Computed values

compound	symmetry	case	theory	remark	result	measured
PdZn₂	P4/mmm, No. 123	-	PBEsol	-	volumetric mass density 7.757 g/cm³; avg. NN distance r_NN 2.550 Å; length of lattice vector a 4.293 Å; c lattice constant 2.755 Å; average of the 15 shortest interatomic distances from the Zn site 3.223 Å	-
Co₂CuAl₃	Cmmm, No. 65	-	r2SCAN	-	density of electronic states g(E) within roughly 0.2 eV on either side of the Fermi level 0.557 states/eV per atom	-
LaZnSi	I41md	-	HISS	without LO-TO splitting	highest Γ-point phonon frequency 322 cm-1	-
Y₆Zn₃AlGa₂	Immm, No. 71	+3.6% uniaxial strain along [001]	HISS	-	V/N 23.4 Å³ per atom	-
Y₃PdAl₅	P-62m, No. 189	-	PBEsol	-	density of electronic states g(E) within roughly 0.2 eV on either side of the Fermi level 0.319 states/eV per atom; Voigt–Reuss–Hill shear modulus 62.53 GPa; polycrystalline Young's modulus (Hill) 152.2 GPa; stiffness matrix element C11 158.2 GPa; stiffness matrix element C12 52.22 GPa; stiffness matrix element C13 58.49 GPa	-
B19 MoRh	Pmma	-	PBEsol	-	V/N 14.2 Å³ per atom	-
Zn₄SeTe₃	I-42m, No. 121	-	r2SCAN	-	ΔH_f -0.62 eV per atom	-
KLaS₂	R-3m, No. 166	-3% uniaxial strain along [1-100]	PBEsol+D3	-	V/N 27.6 Å³ per atom	unstrained KLaS2 (R-3m): volume = 28.79 Å³/atom (300 K, diffraction)